Calculated properties

When TiMnRhPb (F-43m, No. 216) is calculated with MACE-MPA-0 (machine-learned potential) (remark: without LO-TO splitting), the highest phonon wavenumber at q = 0 (without LO–TO splitting) is 197 cm^-1.

We ran MACE-MPA-0 (machine-learned potential) on Hg<sub>2</sub>Cd<sub>4</sub>SeTe<sub>5</sub> (P3m1, No. 156) (in the Hg<sub>2</sub>Zn<sub>4</sub>SeTe<sub>5</sub> lattice) (remark: without LO-TO splitting) and found that its highest phonon wavenumber at q = 0 (without LO–TO splitting) is 198 cm^-1.

When La2AuZnSi2 (P-6m2) is calculated with PET-OMAD-S (machine-learned potential) (remark: without LO-TO splitting), the highest phonon wavenumber at q = 0 (without LO–TO splitting) is 312 cm^-1.

We ran PET-MAD-S 1.6 (machine-learned potential) on SrCuGe (P63/mmc) (+0.8% biaxial strain in the (11-20) plane) (remark: without LO-TO splitting) and found that its highest phonon wavenumber at q = 0 (without LO–TO splitting) is 208 cm^-1.

We ran vdW-DF-cx on AgAl<sub>4</sub> (I4/mmm, No. 139) (remark: without LO-TO splitting) and found that its highest phonon wavenumber at q = 0 (without LO–TO splitting) is 318 cm^-1.

When ZnHg<sub>4</sub>S<sub>4</sub>Te (I-4, No. 82) is calculated with r2SCAN (remark: without LO-TO splitting), the highest phonon wavenumber at q = 0 (without LO–TO splitting) is 288 cm^-1.

We ran HSE06 on A15 trivanadium silicide (remark: doubtful: the cell's symmetry or starting geometry may have kept it from a lower structure; without LO-TO splitting) and found that its highest phonon wavenumber at q = 0 (without LO–TO splitting) is 348 cm^-1.

We ran Hartree-Fock on gamma-germanium nitride (remark: without LO-TO splitting) and found that its highest phonon wavenumber at q = 0 (without LO–TO splitting) is 980 cm^-1. Measurements on it find a highest zone-centre phonon of 854 cm⁻¹ (polycrystal, Raman).

When KScS<sub>2</sub> (P-3m1, No. 164) is calculated with PET-MAD-S 1.6+D3(BJ) (machine-learned potential) (remark: without LO-TO splitting), the highest phonon wavenumber at q = 0 (without LO–TO splitting) is 349 cm^-1.

We ran HSE06 on alpha-tungsten trioxide (P4/nmm, No. 129) (+1.5% [001]/[110] shear strain) (remark: without LO-TO splitting) and found that its highest phonon wavenumber at q = 0 (without LO–TO splitting) is 1078 cm^-1.

We ran PET-OMat-S (machine-learned potential) on Fe2MnPd (Cmmm) (remark: not the ground state; without LO-TO splitting) and found that its highest phonon wavenumber at q = 0 (without LO–TO splitting) is 268 cm^-1.

When BaLa2O3 (P-3m1) is calculated with r2SCAN (remark: without LO-TO splitting), the highest phonon wavenumber at q = 0 (without LO–TO splitting) is 322 cm^-1.

We ran PBEsol on ZnAg5 (P4/mmm) (remark: without LO-TO splitting) and found that its highest phonon wavenumber at q = 0 (without LO–TO splitting) is 181 cm^-1.

We ran r2SCAN on Pd4InGaAl4 (No. 12) (under uniaxial strain of -3% in the [001] direction, other dimensions fixed) (remark: without LO-TO splitting) and found that its highest phonon wavenumber at q = 0 (without LO–TO splitting) is 347 cm^-1.

When SrNiSi2 (R3m) is calculated with SevenNet-0 (machine-learned potential) (remark: without LO-TO splitting), the highest phonon wavenumber at q = 0 (without LO–TO splitting) is 330 cm^-1.

When Hf<sub>3</sub>TiSe<sub>8</sub> (C2/m, No. 12) is calculated with r2SCAN (remark: without LO-TO splitting), the highest phonon wavenumber at q = 0 (without LO–TO splitting) is 248 cm^-1.

We ran MACE-MPA-0+D3(BJ) (machine-learned potential) on Y2SSeH2 (P-3m1) (remark: without LO-TO splitting) and found that its highest phonon wavenumber at q = 0 (without LO–TO splitting) is 1117 cm^-1.

When HfAuCuZn (F-43m, No. 216) is calculated with HSE06 (remark: without LO-TO splitting), the highest phonon wavenumber at q = 0 (without LO–TO splitting) is 154 cm^-1.

We ran rVV10 on ottemannite tin sesquisulfide (Pnma, No. 62) ((001) plane strained biaxially by -1%) (remark: without LO-TO splitting) and found that its highest phonon wavenumber at q = 0 (without LO–TO splitting) is 295 cm^-1.

We ran PBEsol on Mg<sub>2</sub>HgZn<sub>2</sub>O<sub>5</sub> (R3m, No. 160) (at 3 GPa) (remark: without LO-TO splitting) and found that its highest phonon wavenumber at q = 0 (without LO–TO splitting) is 612 cm^-1.

We ran HSE06 on TaNbCo<sub>3</sub>Cu (R3m, No. 160) (remark: without LO-TO splitting) and found that its highest phonon wavenumber at q = 0 (without LO–TO splitting) is 412 cm^-1.

When ZrSn<sub>2</sub>S<sub>4</sub>Se<sub>2</sub> (P3m1, No. 156) (at 1 GPa) is calculated with PET-OMat-S+D3(BJ) (machine-learned potential) (remark: without LO-TO splitting), the highest phonon wavenumber at q = 0 (without LO–TO splitting) is 350 cm^-1.

We ran WC on Li<sub>2</sub>HgSiTe<sub>4</sub> (I-42m, No. 121) (remark: without LO-TO splitting) and found that its highest phonon wavenumber at q = 0 (without LO–TO splitting) is 375 cm^-1.

When WC-type ZrS (P-6m2) (+1% biaxial strain in the (10-10) plane) is calculated with HISS (remark: without LO-TO splitting), the highest phonon wavenumber at q = 0 (without LO–TO splitting) is 336 cm^-1.